DFT results

Ga3P2As (space group P3m1), at 2 GPa
functional: DFT-PBEsol
unit cell dimension a: 3.865 Å
unit cell dimension c: 9.468 Å
density: 4.690 g cm⁻³
average nearest-neighbour interatomic distance: 2.349 Å
d_min(Ga–first shell): 2.333 Å
maximum first-shell bond length around gallium: 2.425 Å

rock salt tin monotelluride
functional: DFT-PBEsol
density: 6.573 g cm⁻³
average nearest-neighbour interatomic distance: 3.145 Å
unit cell dimension a: 6.290 Å
⟨d⟩ from the Sn site to its 6 NNs: 3.145 Å
experiment: density 6.5 g/cm³, a = 6.32 Å (rock salt)

CuCdGaO₃ (space group P3m1), at p = 4 GPa
functional: DFT-PBEsol
mean atomic volume: 10.7 Å3/atom

In₃GaN₄ (space group P3m1), biaxially strained by +2.4% in the (101̄0) plane
functional: DFT-PBEsol
ΔE vs. the undeformed cell: 12.45 meV per atom
mean biaxial stress (tension positive): 5.788 GPa

MgZnSe₂ (space group Cmmm)
functional: DFT-PBE
density: 3.881 g cm⁻³
average nearest-neighbour interatomic distance: 2.509 Å
unit cell dimension a: 9.963 Å
lattice parameter b: 10.21 Å
unit cell dimension c: 4.167 Å
⟨d⟩ from the Se site to its 4 NNs: 2.543 Å

In₂BAlN₄ (space group I4̄)
functional: DFT-HSE06
computed VBM–CBM gap: 2.56 eV

ZrNb₅CN₅ (space group P4mm)
functional: DFT-PBEsol
heat of formation: -1.25 eV/atom

HfZr₃S₈ (space group P4̄3m)
functional: DFT-PBEsol
computed VBM–CBM gap: 0.85 eV

W₂TeO₉ (space group Cmmm)
functional: PET-OMat-S (machine-learned potential)
mean atomic volume: 15.4 Å3/atom

Ti₄CoAlN₂ (space group P6̄m2), at p = 3 GPa
functional: DFT-r2SCAN
computed VBM–CBM gap: 0.00 eV

Cu₂CdSnO₄ (space group C2/m)
functional: MACE-MPA-0 (machine-learned potential)
heat of formation: -1.18 eV/atom

Al₃InN₄ (space group P6₃mc), biaxially strained by +2% in the (0001) plane
functional: HSE06@PBE
computed VBM–CBM gap: 3.68 eV

Ba₂NbTiO₆ (space group P4/mmm), biaxially strained by +2% in the (110) plane
functional: DFT-PBEsol
N(E) within ~0.2 eV of E_F: 0.209 states/eV per atom
ΔE vs. the undeformed cell: 10.65 meV per atom
mean biaxial stress (tension positive): 6.487 GPa

Sb₂AsPF (space group C2/m), biaxially strained by +1% in the (001) plane
functional: PBE+D3(BJ)
mean atomic volume: 22.0 Å3/atom

ErAl2 (space group Fd-3m)
functional: DFT-PBEsol
mean atomic volume: 19.7 Å3/atom

3R-copper(I) gallium oxide
functional: CHGNet 0.3.0 (machine-learned potential)
mean atomic volume: 11.4 Å3/atom
experiment: volume 11.32 Å³/atom (diffraction)

GaAl₂As₃ (space group P3m1), with the lattice vectors of GaAl₂P₃
functional: PET-MAD-S 1.6 (machine-learned potential)
bulk modulus K: 111 GPa

Hf₃Zr₂S₃Se₇ (space group P3m1)
functional: MACE-MPA-0+D3(BJ) (machine-learned potential)
heat of formation: -1.46 eV/atom

Co₂NCl (space group P3m1)
functional: DFT-PBE
remark: doubtful
net spin moment: 0.27 Bohr magnetons per atom

InGa₂AlS₆ (space group R3)
functional: MACE-MPA-0 (machine-learned potential)
bulk modulus K: 82 GPa

Mg2GeSiN4 (space group Pc)
functional: DFT-r2SCAN
orientationally averaged effective hole mass (harmonic average): 1.665 mₑ

GaVC₂ (space group P3m1), biaxially strained by +3.6% in the (0001) plane
functional: DFT-PBEsol
remark: doubtful
d_min(Ga–first shell): 2.037 Å
maximum first-shell bond length around gallium: 2.161 Å
strain component in the direction normal to (0001): -4.415 %

Mg3SeTe2 (space group P3m1)
functional: DFT (LDA)
remark: without LO-TO splitting
top zone-centre optical mode: 313 cm⁻¹

Ni₄GeSi₃ (space group P2₁), biaxially strained by -1.5% in the (001) plane
functional: DFT-PBE
mean atomic volume: 12.6 Å3/atom